At the PBE level, Co5AgCu2 (Pm) (+1.6% biaxial strain in the (100) plane) shows a net magnetization of 1.06 μ_B/atom. According to PBE, Ca1 Mn1 O3 (Pm-3m) (under 5 GPa pressure) has a net magnetization of 0.00 μ_B/atom. According to r2SCAN, Gd2SeP (R-3m) (+1.5% biaxial strain in the (0001) plane, other dimensions held) has a net magnetization of 0.00 μ_B/atom. When unstrained CrTe (P63/mmc) is measured, the saturation moment per atom is 1.2 μB (extrapolated to 0 K). According to LDA, NiAs-type CrTe (-3% biaxial (0001) strain at constant perpendicular cell length) has a net magnetization of 1.62 μ_B/atom. Measurements on Co4 Fe5 Ni1 (alloy, Im-3m) find a saturation moment per atom of 2.126 μB (300 K, VSM saturation at room temperature). At the PBEsol level, Co4 Fe5 Ni1 (P4/mmm) shows a net magnetization of 2.17 μ_B/atom. According to PBE+U, ilmenite-type MnSnO3 (remark: not the ground state) has a net magnetization of 1.00 μ_B/atom. According to PBE+U, F9 Mg3 Ni1 Rb1 (P-6c2) has a net magnetization of 0.14 μ_B/atom. At the LDA level, Co1 Fe2 Mn1 (P2/m) (ε_biax = +2% in the (001) plane) shows a net magnetization of 1.96 μ_B/atom. According to PBEsol, Cr1 N3 Ti2 (P-3m1) (+4.5% strain applied along the [0001] axis) has a net magnetization of 0.38 μ_B/atom. At the PBE+U level, Al2 Eu3 Ir3 La2 (I2_13) shows a net magnetization of 2.14 μ_B/atom. At the PBEsol level, Fe1 Mn1 Ni3 Pd3 (P-4m2) (-0.5% strain applied along the [110] axis) shows a net magnetization of 1.22 μ_B/atom. At the PBE level, FeVO4 (Cmcm) (+1.5% shear strain between [001] and [010]) (remark: not the ground state) shows a net magnetization of 0.83 μ_B/atom. At the LDA level, Cr4 Mg1 Ni1 O8 (F-43m) shows a net magnetization of 0.88 μ_B/atom. According to PBE, BaCrSb2 (I4/mmm) (+1.2% uniaxial strain along [100]) has a net magnetization of 0.00 μ_B/atom. According to PBEsol, Co3 Ge1 Si2 Ti3 (P-6) (ε_biax = +2% in the (0001) plane) has a net magnetization of 0.13 μ_B/atom. According to SCAN, TiAlSc2O6 (R32) has a net magnetization of 0.10 μ_B/atom.